Calculated properties

Q: What does rev-vdW-DF2 give for Ge2As2Te5 [P-3m1, No. 164] (remark: doubtful: the gap is so narrow that the bands may be inverted)?
A: The hole effective mass (harmonic mean over directions) is 0.061 m_e.

Q: What does PW91 give for Ru3Ni [Pmmm] (at 2.5 GPa)?
A: The D(E) averaged from about 0.2 eV below to about 0.2 eV above EF is 1.198 states/eV per atom and the mean magnitude of the group velocity on the Fermi surface is 3.830 10⁵ m/s.

Q: What does PBEsol give for Co4SiGe3 [R3, No. 146]?
A: The atomic volume is 11.6 Å³ per atom.

Q: What does SevenNet-0 (machine-learned potential) give for Ag3AsO3 [R3c, No. 161]?
A: The min. optical phonon freq. at Γ (imag. as negative) is 38.57 1/cm.

Task: estimate the rev-vdW-DF2 result for AlN [P63/mmc] (at 2 GPa).
Answer: unit-cell parameter a 3.115 Å, lattice parameter c 6.828 Å, mass per unit volume 2.373 g/cc and ⟨dNN⟩ 1.798 Å
Measurements on AlN (P63mc) at ambient pressure find a density of 3.23 g/cm³ (typical polycrystalline ceramic). Measurements on AlN (graphite-like (g-AlN), P63/mmc) find a = 3.08 Å (film, few-monolayer epitaxial layer on nitrided Si(111)).

Task: estimate the PBEsol result for NbTiO4 [P4/mmm] (+1.6% uniaxial strain along [001], other dimensions held).
Answer: D(E) averaged from about 0.2 eV below to about 0.2 eV above EF 0.640 states/eV per atom, spin polarization near the Fermi level 92.69 %, maximum atom-resolved spin moment 0.381 μB, strain-induced change in total energy 4.230 meV/atom and uniaxial stress σ (positive in tension) 8.785 GPa

Q: What does PBEsol give for Li4YTaO6 [C2, No. 5] ([100] axis strained uniaxially by +1.6%)?
A: The electron effective mass is 0.83 m_e.

Q: What does HSE06@PBE give for Li2TaSbO6 [P4/m, No. 83]?
A: The calculated min. direct gap is 4.201 eV.

Q: What does PBEsol give for W3Ag2 [Fmmm] (+1.2% biaxial strain in the (100) plane)?
A: The longest Ag–X distance (X = first-shell neighbor) is 3.278 Å and the out-of-plane strain ε⊥ for the (100) orientation is -1.232 %.

Task: estimate the PBEsol result for GeBi2S2Te2 [I-4m2].
Answer: unit-cell parameter a 5.904 Å, lattice parameter c 10.89 Å, mass per unit volume 7.086 g/cc, ⟨dNN⟩ 2.804 Å, shortest Te–neighbor distance in the first coordination shell 2.979 Å and longest Te–X distance (X = first-shell neighbor) 3.126 Å

Task: estimate the BLYP result for TiO2 (titanium dioxide) [P4_2/nmc, No. 137] (at the lattice parameters of HfO2).
Answer: min. optical phonon freq. at Γ (imag. as negative) -177.2 1/cm

Task: estimate the r2SCAN result for a two-dimensional structure of NbSnSe2Te2.
Answer: D(E) averaged from about 0.2 eV below to about 0.2 eV above EF 0.413 states/eV per atom

Task: estimate the PBEsol result for LiMnPO4 (lithium manganese phosphate) [Pnma, No. 62] ([001] axis strained uniaxially by -1.5%) (remark: not the ground state).
Answer: longest O–X distance (X = first-shell neighbor) 1.565 Å and mean transverse strain ε_trans 0.357 %

Q: What does PBE give for a two-dimensional structure of ZrS2 (zirconium disulfide)?
A: The electron affinity is 5.33 eV.

Task: estimate the vdW-DF result for Ge2Fe2O5 [P-3m1].
Answer: magnetic moment 0.95 μB per atom

Task: estimate the PBE result for α-sodium hydroxide ([100] axis strained uniaxially by -1.5%).
Answer: unit-cell parameter a 3.385 Å, b lattice parameter 11.65 Å, lattice parameter c 3.434 Å, mass per unit volume 1.961 g/cc, ⟨dNN⟩ 1.427 Å and shortest Na–neighbor distance in the first coordination shell 2.341 Å
As measured, NaOH (alpha, orthorhombic, Cmcm) has a = 3.404 Å (300 K, Cmcm setting, synchrotron powder X-ray diffraction, on the paper's own axes). As measured, unstrained NaOH (Cmcm) has a density of 2.03 g/cm³.